With r2SCAN+SOC, we obtain for YScNb3C4 [Cm] a density of states within about 0.2 eV of the Fermi energy of 0.317 states/eV per atom.
With OFR2, we obtain for tetragonal Mo$_2$Al$_3$ [I4/mmm, no. 139] ((001)-plane biaxial strain: +2.4%) a density of states within about 0.2 eV of the Fermi energy of 0.492 states/eV per atom, a strain energy of 11.33 meV per atom and a ⟨σ$_∥$⟩ (tension positive) of 5.272 GPa.
With HSE06, we obtain for cubic MgPtNiIn [F$\bar{4}$3m, no. 216] (6 GPa) a density of states within about 0.2 eV of the Fermi energy of 0.353 states/eV per atom and a mean Fermi velocity ⟨v$_F$⟩ of 9.645 10⁵ m/s.
With r²SCAN, we obtain for χ-WCo$_3$ a density of states within about 0.2 eV of the Fermi energy of 0.587 states/eV per atom, a near-E$_F$ spin polarization of 19.03 % and a max. atomic spin moment m$_s$ of 0.744 μ_B.
With PBEsol, we obtain for Ir4Zn3In3 [P2/m] a density of states within about 0.2 eV of the Fermi energy of 0.420 states/eV per atom, a shear modulus (VRH average) of 45.45 GPa, a VRH Young's modulus of 124.3 GPa, a ν$_{VRH}$ of 0.367, a longitudinal sound velocity v$_l$ (polycrystalline) of 4.162 km s⁻¹ and an isotropic aggregate V$_S$ of 1.907 km s⁻¹.
Calculations on tetragonal CoIrNi$_4$Zn$_2$C$_2$ [I4/mmm, no. 139] with rev-vdW-DF2 yield a density of states within about 0.2 eV of the Fermi energy of 0.635 states/eV per atom.
With r²SCAN, we obtain for orthorhombic CsMg$_2$Cu$_2$As$_3$ [Pmmm, no. 47] a density of states within about 0.2 eV of the Fermi energy of 0.464 states/eV per atom.
With PBEsol, we obtain for rhombohedral copper germanate [R3c, no. 161] a density of states within about 0.2 eV of the Fermi energy of 0.424 states/eV per atom, a near-E$_F$ spin polarization of -94.30 % and a max. atomic spin moment m$_s$ of 0.611 μ_B.
Calculations on NbSn2Se6 [C2/m] with r2SCAN+D3(BJ) yield a density of states within about 0.2 eV of the Fermi energy of 0.203 states/eV per atom.
Calculations on orthorhombic Sc$_3$CuO [Cmcm, no. 63] with OFR2 yield a density of states within about 0.2 eV of the Fermi energy of 0.856 states/eV per atom.
With vdW-DF-C09, we obtain for tetragonal Sr$_2$CuPd$_3$P$_4$ [P$\bar{4}$m2, no. 115] ((001)-plane biaxial strain: +3%) (remark: doubtful) a density of states within about 0.2 eV of the Fermi energy of 0.414 states/eV per atom.
With LDA (VWN), we obtain for D03 triiron silicide (uniaxial strain ε = -1.2% along [001]) a density of states within about 0.2 eV of the Fermi energy of 1.077 states/eV per atom, a mean Fermi velocity ⟨v$_F$⟩ of 1.707 10⁵ m/s, a near-E$_F$ spin polarization of 32.01 % and a max. atomic spin moment m$_s$ of 2.396 μ_B. When unstrained Fe3Si (Fm-3m) is measured, the ordered moment is 2.4 μB (for Fe).